Formula & Symmetry & Case & observed & Functional & Remark & Result \\
\hline
hexagonal Li$_4$MgGe & P6/mmm & - & - & r2SCAN & - & density 2.11 g/cm³; energy above competing phases 38 meV/atom; cohesive energy 2.25 eV/atom; states at Fermi level 0.17 per eV per atom \\
orthorhombic Ba$_4$In$_6$O$_{13}$ & Iba2 & - & - & PBEsol & - & calculated least direct gap 0.44 eV \\
orthorhombic Hf$_2$CuN & Cmcm & - & - & r2SCAN & - & volume 14 Å³ per atom \\
Ni5Ge2 & P63cm & - & - & r2SCAN & - & energy of formation -0.2 eV per atom \\
Hf3C2O & C2/m & - & - & derived from r2SCAN and from the RPA on formation and cohesion (on r2SCAN's orbitals) & - & disagreement between the RPA's formation energy and the functional's 0.03 eV per atom \\
BiPO4 & P21/m & - & volume 13.44 Å³/atom (diffraction) & r2SCAN & - & volume 14 Å³ per atom \\
orthorhombic HoMnSn$_2$ & Pbam & - & - & r2SCAN & 4f moments left out; the magnetic order is undecided & largest atomic moment 3.91 μB; magnetisation 0.47 T; size of the spin polarisation at Fermi level 14 %; lead of parallel spins over the best other order 3 meV per magnetic atom \\
LiSbS2 & C2/c & - & - & HSE06 & - & calculated band gap 0.9 eV \\
monoclinic FeO & C2/c & transition: Néel & FeO (fcc Fe sublattice, Fm-3m): Curie-Weiss temperature -570 K & r2SCAN+U fit to orders & - & mean-field Néel temperature by the fit to orders 309 K; Curie-Weiss temperature by the fit to orders -148 K; magnon bandwidth by the fit to orders 52 meV; magnon speed by the fit to orders 13.3 km/s \\
orthorhombic BaHgS$_2$ & Pmc2$_1$ & - & - & r2SCAN+rVV10 & - & shear modulus 20 GPa; Young's modulus 51 GPa \\
monoclinic Cs$_2$Sr$_3$I$_8$ & C2/m & - & - & r2SCAN+rVV10 & - & density 3.67 g/cm³; energy above competing phases 52 meV/atom; cohesive energy 3.32 eV/atom \\
NiAs-type ScTe & P63/mmc & - & - & r2SCAN+D4 & - & shear modulus 39 GPa; Young's modulus 98 GPa \\